Calculations on Hg1 I1 P1 Sr1 (Pmm2) with MACE-MPA-0 (machine-learned potential) yield a formation energy of -0.8 eV per atom.
Calculations on Cd2Mn2O7 (Fd-3m) with WC yield a formation energy of -1.4 eV per atom.
With SevenNet-l3i5+D3(BJ) (machine-learned potential), we obtain for HfZrI4Cl4 (P2) a formation energy of -1.6 eV per atom.
Calculations on Cu3 Ni3 Sn2 (Pm) with MACE-MPA-0 (machine-learned potential) yield a formation energy of -0.1 eV per atom.
Calculations on TlBPAs (R3m) with r2SCAN yield a formation energy of 0.3 eV per atom.
Calculations on magnesium metasilicate (R32) with r2SCAN (remark: doubtful: it includes the strain energy of another functional's geometry) yield a formation energy of -2.9 eV per atom. When MgSiO3 (enstatite (orthorhombic), Pbca) is measured, the formation enthalpy is -1545.6 kJ/mol (298.15 K).
Calculations on Ag4 Au1 In3 (P6̄m2) with PET-OMat-S (machine-learned potential) yield a formation energy of 0.0 eV per atom.
With PBE, we obtain for Ge3 N8 Si3 (R3̄m) a formation energy of -0.5 eV per atom.
With WC, we obtain for Co3 Fe1 (Pm3̄m) a formation energy of 0.0 eV per atom.
Calculations on LaSiGeTaO8 (I-4m2) with r2SCAN yield a formation energy of -2.8 eV per atom.
Calculations on Al2AsP (P3m1) with PBE yield a formation energy of -0.5 eV per atom.
Calculations on Al1 Ga1 N2 (P3m1) (P3m1 order with 33% unlike pairs) with LDA (remark: doubtful: it includes the strain energy of another functional's geometry) yield a formation energy of -1.4 eV per atom.
Calculations on Nb3 O8 Ta1 (C222) with PBEsol yield a formation energy of -2.7 eV per atom.
With WC, we obtain for La2 O6 Sc1 Ti1 (Pm) (remark: doubtful: it includes the strain energy of another functional's geometry) a formation energy of -3.4 eV per atom.
Calculations on C5 Pb1 Si4 (R3m) with r2SCAN (remark: doubtful: it includes the strain energy of another functional's geometry) yield a formation energy of 0.2 eV per atom.
With LDA, we obtain for Cd4SnSeTe4 (P4mm) (remark: doubtful: it includes the strain energy of another functional's geometry) a formation energy of 0.1 eV per atom.
With PET-MAD-S 1.6 (machine-learned potential), we obtain for C1 Ga1 Sc3 (Pm3̄m) a formation energy of -0.8 eV per atom.
With LDA, we obtain for Ag1 Au1 Cu2 In8 (P422) (remark: doubtful: it includes the strain energy of another functional's geometry) a formation energy of -0.1 eV per atom.
With LDA, we obtain for Ge1 Ni3 Pd3 Si2 (P6̄) (remark: doubtful: it includes the strain energy of another functional's geometry) a formation energy of -0.6 eV per atom.
With PBE, we obtain for La1 Lu1 Mg1 O4 (I4mm) a formation energy of -3.1 eV per atom.
Calculations on Si2 Ti1 W1 (Pmc2₁) with r2SCAN (remark: doubtful: it includes the strain energy of another functional's geometry) yield a formation energy of -0.4 eV per atom.
With LDA, we obtain for Si4 Ti1 V2 Zr1 (Pmm2) (remark: doubtful: it includes the strain energy of another functional's geometry) a formation energy of -0.5 eV per atom.
Calculations on As1 B4 Ga1 P4 (R3m) with r2SCAN yield a formation energy of -0.3 eV per atom.
With PBE+D3(BJ), we obtain for Ga3BAs3Sb (Cm) a formation energy of 0.0 eV per atom.
With PBEsol, we obtain for Mo1 O6 Re1 (P4mm) (remark: doubtful) a formation energy of -1.8 eV per atom.
With PBEsol, we obtain for Y2 Zn17 (R3̄m) (remark: doubtful: it includes the strain energy of another functional's geometry) a formation energy of -0.2 eV per atom. In the lab, it shows a formation enthalpy of -533 kJ/mol (298 K, Zn vapour pressure).
Calculations on As3 In4 P1 (R3m) with TPSS (remark: doubtful: it includes the strain energy of another functional's geometry) yield a formation energy of -0.2 eV per atom.
Calculations on Ga7 N2 P5 (R3m) with LDA yield a formation energy of -0.4 eV per atom.
Calculations on Al1 Ga1 N4 Sc2 (R3m) with LDA yield a formation energy of -1.7 eV per atom.
With PBE, we obtain for C15 LaIr₂ (remark: doubtful: it includes the strain energy of another functional's geometry) a formation energy of -0.7 eV per atom.
With PBE+D3(BJ), we obtain for Mo3ReS8 (P-6m2) a formation energy of -0.9 eV per atom.
With LDA, we obtain for beta-lead monoxide (Pbcm) (started as Pca21) (remark: doubtful: it includes the strain energy of another functional's geometry) a formation energy of -1.3 eV per atom. Measurements on it find a formation enthalpy of -217.3 kJ/mol (massicot, 298 K).